According to DFT (PBEsol), ordered In0.5Ga0.5N (P-4m2, tetragonal) (-3% biaxial strain in the (001) plane) (remark: without LO-TO splitting) has a highest optical phonon frequency at Γ of 647 cm⁻¹.

According to DFT (PBEsol), cubic WO3 (+1% biaxial strain in the (001) plane, other dimensions held) (remark: without LO-TO splitting) has a highest optical phonon frequency at Γ of 555 cm⁻¹.

At the MACE-MPA-0 (machine-learned potential) level, ordered Cd0.4Mg0.6Se0.6Te0.4 (R3m, rhombohedral) (remark: without LO-TO splitting) shows a highest optical phonon frequency at Γ of 291 cm⁻¹.

According to DFT (PBE), hexagonal Y2O3 (P-3m1, trigonal) (at 10 GPa) (remark: without LO-TO splitting) has a highest optical phonon frequency at Γ of 525 cm⁻¹. When Y2O3 (Ia-3) at ambient pressure is measured, the highest zone-centre phonon is 592 cm⁻¹ (powder, Raman).

According to DFT (PBEsol), a sheet of BAs (remark: without LO-TO splitting) has a highest optical phonon frequency at Γ of 831 cm⁻¹.

According to DFT (PBEsol), Pt2NCl (P-4m2, tetragonal) (remark: without LO-TO splitting) has a highest optical phonon frequency at Γ of 739 cm⁻¹.

At the DFT (PBE) level, Ga3Li (Pm-3m, cubic) (-2.4% biaxial strain in the (111) plane) (remark: without LO-TO splitting) shows a highest optical phonon frequency at Γ of 325 cm⁻¹.

According to PET-OMAD-S+D3(BJ) (machine-learned potential), ordered InSe0.75S0.25 (P3m1, trigonal) (remark: without LO-TO splitting) has a highest optical phonon frequency at Γ of 270 cm⁻¹.

According to DFT (PBEsol), AgAuTe (Cmcm, orthorhombic) (-3% uniaxial strain along [001]) (remark: without LO-TO splitting) has a highest optical phonon frequency at Γ of 190 cm⁻¹.

According to DFT (PBEsol), PbZnTe2 (P-4m2, tetragonal) (remark: without LO-TO splitting) has a highest optical phonon frequency at Γ of 158 cm⁻¹.

At the SevenNet-l3i5+D3(BJ) (machine-learned potential) level, NaVO2 (R-3m, rhombohedral) (remark: not the ground state; without LO-TO splitting) shows a highest optical phonon frequency at Γ of 527 cm⁻¹.

According to DFT (PBEsol), double perovskite Ba2ZnWO6 (+2.4% uniaxial strain along [110], other dimensions held) (remark: without LO-TO splitting) has a highest optical phonon frequency at Γ of 791 cm⁻¹. In the lab, unstrained Ba2ZnWO6 (Fm-3m) shows a highest zone-centre phonon of 822 cm⁻¹ (powder, Raman).